Simulation summary

Compound & Space group & System & Functional & Remark & Result & lab value \\
\hline
TiZrPb$_{2}$O$_{6}$ & Cm, No. 8 & - & MACE-MPA-0+D3(BJ) (machine-learned potential) & - & enthalpy of formation -2.57 eV per atom & - \\
ScYSi$_{2}$O$_{7}$ & C2, No. 5 & -1% uniaxial strain along [100] & HSE06 & - & calculated band gap 6.74 eV & - \\
TiPbO$_{2}$S & Amm2, No. 38 & - & PBE & - & cell volume per atom 16.4 Å^3/atom & - \\
W6Ag & Fmmm & - & GFN1-xTB (tight binding) & without LO-TO splitting & highest-frequency Γ mode without LO–TO splitting 220 cm⁻¹ & - \\
Zr2SnPtSe8 & - & sheet & LDA & - & ionization potential 5.61 eV & - \\
YInGa2O6 & R32 & - & revPBE & - & calculated min. direct gap 2.098 eV & - \\
alpha-PbCsI$_{3}$ & - & - & revPBE & - & enthalpy of formation -1.08 eV per atom & PbCsI3 (Pnma): formation enthalpy -538.9 kJ/mol, or -1.117 eV/atom (solution calorimetry in DMSO) \\
WMoO6 & P21 & -1.5% uniaxial strain along [010] & PBE0@PBE & - & calculated min. direct gap 3.573 eV & - \\
V$_{3}$TaC$_{4}$ & Cmmm, No. 65 & - & vdW-DF-cx & doubtful: it includes the strain energy of another functional's geometry & enthalpy of formation -0.60 eV per atom & - \\
In$_{5}$N$_{4}$As & R3m, No. 160 & - & PET-MAD-S 1.6 (machine-learned potential) & - & cell volume per atom 17.6 Å^3/atom & - \\
In$_{2}$O$_{2}$ClBr & Pmm2, No. 25 & +2.25% shear strain between [100] and [001] & PBE+D3(BJ) & without LO-TO splitting & highest-frequency Γ mode without LO–TO splitting 604 cm⁻¹ & - \\
IrCuAl2 & P4/mmm & - & PBEsol & - & C$_{13}$ 152.6 GPa; C$_{33}$ 219.5 GPa; C$_{44}$ 118.7 GPa; ν$_{H}$ 0.302; longitudinal wave speed c$_{L}$ in a polycrystal 5.455 km s⁻¹; transverse sound velocity v$_{t}$ of the polycrystalline aggregate 2.906 km s⁻¹ & - \\
MnPbSe$_{2}$ & I4$_{1}$/amd, No. 141 & - & PBE & - & enthalpy of formation -0.44 eV per atom & - \\
AlInO$_{3}$ & R3c, No. 161 & - & PBE & doubtful & hole effective mass (harmonic mean over directions) 2.667 m₀ & - \\
MoW$_{3}$S$_{8}$ & Imm2, No. 44 & +2% biaxial strain in the (010) plane & PBE+D3(BJ) & - & unit-cell edge length a 3.216 Å; lattice constant b 24.07 Å; c-axis length 5.570 Å; calculated density 6.963 g cm⁻³; average nearest-neighbor distance ⟨d$_{NN}$⟩ 2.417 Å; minimum first-shell coordination distance d$_{min}$ of Mo 2.416 Å & - \\
VS & P-6m2, No. 187 & - & MACE-MPA-0 (machine-learned potential) & - & cell volume per atom 13.0 Å^3/atom & VS (P63/mmc): volume 14.21 Å³/atom (diffraction) \\
Ti$_{2}$SrBaO$_{6}$ & P4mm, No. 99 & -1.6% uniaxial strain along [110] & PBEsol & - & unit-cell edge length a 3.910 Å; c-axis length 7.992 Å; calculated density 5.665 g cm⁻³; average nearest-neighbor distance ⟨d$_{NN}$⟩ 2.073 Å; minimum first-shell coordination distance d$_{min}$ of Sr 2.686 Å; longest Sr bond length in the first coordination shell 2.813 Å & - \\
Al$_{2}$TeO$_{6}$ & Cmmm, No. 65 & - & MACE-MPA-0+D3(BJ) (machine-learned potential) & without LO-TO splitting & highest-frequency Γ mode without LO–TO splitting 788 cm⁻¹ & - \\
GaIn$_{3}$As$_{4}$ & P-43m, No. 215 & - & LDA & - & cell volume per atom 26.3 Å^3/atom & - \\
Sn$_{2}$Zn$_{3}$Ag$_{3}$ & Pm, No. 6 & - & MACE-MPA-0 (machine-learned potential) & - & B$_{0}$ 52 GPa & - \\
Nb5C2N3 & R-3m & +2.4% biaxial strain in the (0001) plane & PBEsol & - & lattice strain perpendicular to the (0001) planes -2.308 % & - \\
SnW$_{2}$TaSe$_{3}$S$_{5}$ & P3m1, No. 156 & +0.8% biaxial strain in the (0001) plane & vdW-DF-cx & doubtful: the result may owe much to the strain of another method's geometry & electronic density of states near the Fermi level (within about 0.4 eV) 0.323 states/eV per atom & - \\
rock-salt GaN & Fm-3m & - & PBE & - & B$_{0}$ 208 GPa & bulk modulus 208 GPa (NaCl type, bulk material, high-pressure phase, high-pressure X-ray diffraction) \\
Tl$_{2}$O & - & two-dimensional (2D) nanosheet, -1.5% biaxial strain in its plane & PBE & - & calculated min. direct gap 0.969 eV & - \\
AlGa$_{5}$As$_{6}$ & Cm, No. 8 & - & HSE06@PBE & - & calculated band gap 1.02 eV & - \\
NbZrCN & R3m, No. 160 & - & LAK & - & enthalpy of formation -1.13 eV per atom & - \\
TiPt2NiSi4 & Pm & - & PET-OMat-S (machine-learned potential) & - & minimum optical phonon frequency ω$_{min}$ at the Γ point (imaginary modes negative) 74.49 cm⁻¹ & - \\
V3Cr3Ga2 & Pmm2 & +1.12% shear strain between [001] and [010] & PBE & - & average nearest-neighbor distance ⟨d$_{NN}$⟩ 2.375 Å; minimum first-shell coordination distance d$_{min}$ of Cr 2.237 Å; longest Cr bond length in the first coordination shell 2.896 Å & - \\
Co & Fm-3m & at 5 GPa & PBEsol & - & cell volume per atom 10.3 Å^3/atom & Co (Fm-3m) at ambient pressure: volume 11.13 Å³/atom (291 K, diffraction) \\
β-Sn$_{3}$N$_{4}$ & - & +1.5% uniaxial strain along [11-20] & MACE-MPA-0 (machine-learned potential) & - & strain-induced change in total energy 1.268 meV per atom; σ$_{uniaxial}$ (tensile > 0) 1.560 GPa & - \\
Pb$_{3}$Pd$_{5}$ & Pbam, No. 55 & - & PET-OMat-S (machine-learned potential) & - & arithmetic mean of the Voigt and Reuss shear moduli 13.48 GPa; VRH Young's modulus 38.12 GPa; ν$_{H}$ 0.413; longitudinal wave speed c$_{L}$ in a polycrystal 2.728 km s⁻¹; transverse sound velocity v$_{t}$ of the polycrystalline aggregate 1.048 km s⁻¹; θ$_{D}$^el 131.5 K & - \\
Sn$_{2}$Rb$_{2}$H$_{5}$Br & P4/mmm, No. 123 & at 4 GPa & PBE & - & cell volume per atom 19.2 Å^3/atom & - \\